Computed values

Zn-Pd-Ga-Al compound Zn4Pd2GaAl (space group P-6m2) by PET-OMat-S (machine-learned potential) (remark: without LO-TO splitting) -> highest-frequency Γ mode without LO–TO splitting 310 cm-1
MgSc3C (magnesium scandium carbide) (space group Cmmm) by BEEF-vdW -> ΔHf -0.3 eV per atom
Nb4CdC2As (space group P-6m2) by r²SCAN -> atomic volume 15 Å³ per atom
CaMn2NP (space group Cmcm) by MACE-MPA-0 (machine-learned potential) -> min. optical phonon freq. at Γ (imag. as negative) 136.5 cm-1
Ca2ZrSnS6 (calcium zirconium tin sulfide) (space group P2_1/c), (001) biaxial strain, ε∥ = +1.6%, ε⊥ = 0 by r²SCAN -> orientationally averaged effective hole mass (harmonic average) 0.614 m₀, E_strained − E_unstrained 5.811 meV per atom, direction-averaged in-plane stress σip (positive for tension) 2.640 GPa
vacancy-ordered double perovskite rubidium chloroplatinate, (001)-plane biaxial strain: +0.5% by r²SCAN -> E_strained − E_unstrained 0.106 meV per atom, direction-averaged in-plane stress σip (positive for tension) 0.120 GPa
germanous oxide (space group Pmma) by r2SCAN+D3(BJ) -> ΔHf -1.1 eV per atom; vs expt.: GeO (phase not stated): formation enthalpy = -62.6 kcal/mol, or -1.36 eV/atom (298.15 K, brown form)
Ge2TiSnO6 (space group Fm-3m) by PBEsol -> ΔHf -1.6 eV per atom
Hg5CrNi2O8 (mercury chromium nickel oxide) (space group P4/mmm) by r²SCAN -> D(E) averaged from about 0.4 eV below to about 0.4 eV above EF 0.150 states/eV per atom, spin polarization P close to the Fermi level -12.25 %, maximum atom-resolved spin moment 2.545 μ_B
V-Pt-Ni compound V2PtNi3 (space group P4/mmm) by PET-OMat-S (machine-learned potential) -> Hill-averaged shear modulus GH 78.17 GPa, aggregate Young's modulus Y (VRH) 207.6 GPa, elastic modulus C11 349.0 GPa, elastic modulus C12 105.1 GPa, elastic modulus C13 148.9 GPa, elastic modulus C33 303.1 GPa
Mg-Gd-Ag compound Mg2GdAg (space group I4/mmm) by WC -> net spin moment 0.0 μB per atom
PbBe2ZnSe4 (lead beryllium zinc selenide) (space group Pm) by evGW@r2SCAN -> calculated direct band gap 2.114 eV
B2 HfRu, uniaxial strain ε = +3% along [111] by r²SCAN (remark: without LO-TO splitting) -> highest-frequency Γ mode without LO–TO splitting 172 cm-1
tantalum monophosphide (space group Fm-3m) by N12-SX -> atomic volume 16 Å³ per atom
B20 manganese monogermanide, ferromagnetic alignment by AM05 -> net spin moment 0.9 μB per atom; vs expt.: MnGe (B20, P213): saturation moment per atom = 0.95 μB (in a saturating field, 5 K, approximate; field-induced technical saturation above about 13 T, helimagnet, magnetization curves)
C2H3AuClN (space group P2_1/m), at 1.5 gigapascals by r2SCAN+D3(BJ) -> min. optical phonon freq. at Γ (imag. as negative) 27.99 cm-1
NaCl-type lanthanum monoantimonide by BEEF-vdW -> D(E) averaged from about 0.2 eV below to about 0.2 eV above EF 0.105 states/eV per atom, structural energy difference relative to the P4/mmm form -250.8 meV per atom
Ba2Au4GaGe3 (barium gold gallium germanide) (space group P-4m2) by LDA -> calculated electronic band gap 0.0 eV
FeCo2PtN (iron cobalt platinum nitride) (space group P4/mmm) by PBEsol -> M_orb for the most magnetic atomic species 0.035 μ_B, Poisson's ratio from the Hill-averaged bulk and shear moduli 0.298, polycrystalline longitudinal sound velocity 5.947 km/s, polycrystalline transverse sound velocity 3.188 km/s, Debye temperature from elastic constants 481.4 K
C2H9N11O8 (space group C2/c) by PET-OMAD-S+D3(BJ) (machine-learned potential) -> atomic volume 9 Å³ per atom; vs expt.: volume = 9.33 Å³/atom (200 K, diffraction)
Nb-Ir compound Nb5Ir7 (space group Pmm2) by LDA -> D(E) averaged from about 0.4 eV below to about 0.4 eV above EF 0.829 states/eV per atom
Hf-Zr-In compound HfZr6In (space group Amm2), uniaxial strain ε = -0.8% along [001] by r²SCAN -> unit-cell parameter a 8.970 Å, b lattice parameter 6.410 Å, length of lattice vector c 19.04 Å, mass density 7.651 g/cc, average nearest-neighbor distance 3.137 Å, shortest center-to-vertex distance in the Zr coordination polyhedron 3.092 Å
Ba2SrCu3As3 (barium strontium copper arsenide) (space group R32), uniaxial strain ε = +0.5% along [11-20] by PET-OMat-S (machine-learned potential) -> E_strained − E_unstrained 0.208 meV per atom, uniaxial normal stress (compression negative) 0.514 GPa
Ta-Mo compound Ta7Mo (space group P4/mmm), (001)-plane biaxial strain: +1% by PBEsol -> atomic volume 17 Å³ per atom
Ta2MoWS8 (space group Pmm2) by r2SCAN-L -> D(E) averaged from about 0.4 eV below to about 0.4 eV above EF 0.446 states/eV per atom
CsHgTlCl6 (cesium mercury thallium chloride) (space group P312), under uniaxial strain of +3% in the [11-20] direction, other dimensions fixed by AM05 -> electron effective mass 0.88 m₀
Ni-Au-Sn compound Ni7AuSn8 (space group P-3m1) by r²SCAN -> ΔHf -0.2 eV per atom
AgCuCdSiS4 (space group I-4) by AM05 (remark: doubtful: it includes the strain energy of another functional's geometry) -> ΔHf -0.4 eV per atom
Co-Mn compound CoMn (space group Pnma) by r2SCAN+rVV10 -> D(E) averaged from about 0.2 eV below to about 0.2 eV above EF 0.957 states/eV per atom
HfZrNi2Au (space group Cmmm), +2% biaxial strain in the (001) plane by r²SCAN -> direction-averaged in-plane stress σip (positive for tension) 4.197 GPa
RhTeBr (space group R3m) by r2SCAN+rVV10 -> atomic volume 25 Å³ per atom
SrNbF6 (strontium niobium fluoride) (space group Fm-3m) by LDA -> ΔHf -3.5 eV per atom